Formula; Space group; Case; Theory; Remark; Result; experiment
HgIBr; No. 29; -; HSE06; -; calculated bandgap energy 2.98 eV; HgIBr (alloy, Cmc21): band gap = 2.7 eV (approximate absorption edge from UV-vis diffuse reflectance)
CaZnGa; No. 187; -; r2SCAN; -; magnetization M 0.00 μ_B/atom; -
Fe3AlO6; No. 146; -; PBE; -; calculated Eg^dir 0.60 eV; -
HfS2; No. 186; -; PBE; -; magnetization M 0.00 μ_B/atom; -
chalcopyrite CdGeP2; -; -; mBJ; -; calculated offset of the smallest direct gap above Eg from the modified Becke–Johnson (mBJ) potential 0.00 eV; -
La2LuCl9; P63; -; HSE06; -; formation enthalpy -2.50 eV/atom; -
cubic MnZrF6; Fm-3m; -; r2SCAN+U; -; "calculated density 3.08 g/cm3; energy relative to the most stable decomposition products 17 meV/atom"; density = 3.177 g/cm³ (cubic, ordered ReO3 type, X-ray density)
Be2PtS3; P-4m2; -; r2SCAN; -; calculated bandgap energy 0.85 eV; -
CaY2Ir; No. 62; -; r2SCAN; -; volume 27.6 Å3/atom; -
Rb2TiSb2S6; No. 2; -; DD-r2SCANH with spin-orbit coupling; -; difference between the lowest direct and fundamental band gaps (E_dir − Eg) in DD-r2SCANH 0.02 eV; -
ordered GeSe0.5S0.5; No. 26; -; r2SCAN+rVV10; -; magnetization M 0.00 μ_B/atom; -
half-Heusler MnCoSb; F-43m; -; PBE; -; "site magnetic moment (max.) 3.14 Bohr magnetons; magnetic polarization J 0.71 T; Fermi-level spin polarization magnitude 97 %; energetic preference for ferromagnetism over the lowest-lying alternative ordering 116 meV per magnetic atom"; saturation moment per atom = 1.33 μB (C1b)
BaSc2Si2O8; R-3; -; r2SCAN; -; "calculated density 3.95 g/cm3; energy relative to the most stable decomposition products 107 meV/atom; cohesive energy 6.59 eV/atom"; -
UNiGe; No. 62; -; r2SCAN; -; "site magnetic moment (max.) 2.14 Bohr magnetons; magnetic polarization J 0.00 T; Fermi-level spin polarization magnitude 0.0 %; energetic preference for ferromagnetism over the lowest-lying alternative ordering -42 meV per magnetic atom"; -
Cu7O8; Fmmm; -; r2SCAN; the magnetic order is undecided; magnetization M 0.05 μ_B/atom; -
Ca6Au5P7; No. 189; -; r2SCAN; -; magnetization M 0.00 μ_B/atom; -
Lu2WO6; Fddd; -; r2SCAN; -; "calculated density 8.09 g/cm3; energy relative to the most stable decomposition products 98 meV/atom; cohesive energy 6.93 eV/atom"; -
Li2CdSi; P63/mmc; -; r2SCAN; -; "shear elastic modulus 34 GPa; E-modulus 81 GPa"; -
Sr2NiF7; No. 12; -; r2SCAN+U; -; calculated density 3.97 g/cm3; -
monoclinic Rb2KScF6; -; -; r2SCAN; -; "calculated density 3.36 g/cm3; energy relative to the most stable decomposition products -15 meV/atom; cohesive energy 4.73 eV/atom"; -
CsCuThTe3; Pnma; no spin; r2SCAN+rVV10; -; formation enthalpy -1.10 eV/atom; -
LiVCl3; No. 161; -; r2SCAN; -; "site magnetic moment (max.) 2.49 Bohr magnetons; magnetic polarization J 0.36 T; energetic preference for ferromagnetism over the lowest-lying alternative ordering 2 meV per magnetic atom"; -
YRhIn5; No. 123; -; r2SCAN; -; formation enthalpy -0.54 eV/atom; -
NiTi4N3; No. 194; -; PBE; -; volume 10.8 Å3/atom; -
Si2N2H3Cl13; P1; -; r2SCAN+D4; -; calculated density 1.87 g/cm3; -
Li2AgSn; Fm-3m; -; r2SCAN; -; "calculated density 5.87 g/cm3; energy relative to the most stable decomposition products 88 meV/atom; cohesive energy 2.61 eV/atom; total density of states (TDOS) at EF 0.28 per eV per atom"; -
Li3TaS4; No. 31; -; PBE; -; formation enthalpy -1.21 eV/atom; -
CsBaLaWO6; No. 146; -; r2SCAN; -; magnetization M 0.00 μ_B/atom; -
rock-salt LaSe; No. 225; -; derived from r2SCAN and from the RPA on formation and cohesion (on PBEsol's orbitals); -; RPA formation energy minus that of the density functional 0.17 eV/atom; -
LaGeSi; No. 63; -; PBE; -; formation enthalpy -0.54 eV/atom; -
SrNi2(PO4)2·2H2O; No. 12; -; r2SCAN+U+rVV10; -; "site magnetic moment (max.) 1.72 Bohr magnetons; magnetic polarization J 0.00 T; energetic preference for ferromagnetism over the lowest-lying alternative ordering -1 meV per magnetic atom"; -
CoP3; No. 204; -; r2SCAN; -; "shear elastic modulus 130.8 GPa; E-modulus 307 GPa"; -